DFT results

monoclinic La8Zn7GeC8 (Cm)
functional: r²SCAN
volume per atom: 20.2 Å³/atom

rhombohedral ordered ZnSe0.75S0.25 (R3m)
functional: r²SCAN
volume per atom: 21.9 Å³/atom

monoclinic Ca2PtSi (P21/m)
functional: r²SCAN
volume per atom: 24.6 Å³/atom

hexagonal Sc4TlAl (P-6m2)
functional: GGA-PBEsol
volume per atom: 21.6 Å³/atom

tetragonal AgAlSnSe4 (I-4)
functional: r2SCAN+rVV10
volume per atom: 26.5 Å³/atom

monoclinic V2Mo2O11 (Cm)
functional: r²SCAN
volume per atom: 14.4 Å³/atom

orthorhombic ZrGa (Cmcm)
functional: r²SCAN
volume per atom: 19.2 Å³/atom
experiment: ZrGa (I41/amd): volume 19.20 Å³/atom (diffraction)

K3Tl3Bi2 (Cmcm)
functional: r2SCAN+rVV10
volume per atom: 36.8 Å³/atom

monoclinic GdThTe6 (Pm)
functional: r2SCAN+rVV10
volume per atom: 34.5 Å³/atom

cubic NaSrSnNbO6 (F-43m)
functional: r²SCAN
volume per atom: 12.9 Å³/atom

Dy2Te4SO14 (P-1)
functional: HSE06+D3
volume per atom: 13.9 Å³/atom
experiment: volume 14.26 Å³/atom (100 K, diffraction)

trigonal CaLaNi2Ge2 (P-3m1)
functional: r²SCAN
volume per atom: 20.5 Å³/atom

triclinic Lu17Al6TcO36 (P1)
functional: PBE0
volume per atom: 12.3 Å³/atom

orthorhombic Nd3Ni2Sn7 (Cmmm)
functional: r²SCAN
volume per atom: 24.0 Å³/atom

tetragonal GaMoO4 (I41md)
functional: r2SCAN+U+rVV10
volume per atom: 10.5 Å³/atom

CdAlSbTe (Pca21)
functional: r2SCAN+rVV10
volume per atom: 31.6 Å³/atom